Simulation summary

EAM (force field) gives Pd2NiAg2Cu7 (space group Pmm2) a volume of 13.4 Å³ per atom.
LDA predicts that SrNiSnH (space group P4/nmm) (under biaxial strain of +2.4% in the (100) plane) has a volume of 18.7 Å³ per atom.
r²SCAN predicts that Mn3Ga (space group Pm-3n) (remark: doubtful) has a volume of 15.4 Å³ per atom.
LDA predicts that tellurium (Te) (space group C2/m) has a volume of 31.4 Å³ per atom. Experiment gives Te (P3121) a volume of 33.94 Å³/atom (diffraction).
GGA-PBE predicts that Ga6AlP7 (space group R3m) has a volume of 20.8 Å³ per atom.
GGA-PBE gives β-titanium a volume of 17.3 Å³ per atom. When it is measured, the volume is 17.68 Å³/atom (298 K, diffraction).
LDA predicts that cubic barium zirconate (space group Pm-3m) (uniaxial strain ∥ [111]: +2.4%) has a volume of 14.5 Å³ per atom. As measured, unstrained BaZrO3 (Pm-3m) has a volume of 14.73 Å³/atom (diffraction).
PET-OMat-S (machine-learned potential) predicts that MgZn2-type ScRu2 (under biaxial strain of +1.5% in the (10-10) plane) has a volume of 16.6 Å³ per atom.
optB86b-vdW gives HZO (HfZrO4) (space group P-4m2) a volume of 11.1 Å³ per atom.
GGA-PBE gives SnGe2N4 (space group Imma) (under biaxial strain of -0.75% in the (001) plane) a volume of 11.3 Å³ per atom.
GGA-PBE predicts that ZrFe4Al8 (space group I4/mmm) has a volume of 14.1 Å³ per atom.
PET-OMat-S (machine-learned potential) predicts that AgLiBeS2 (space group I-4m2) has a volume of 15.8 Å³ per atom.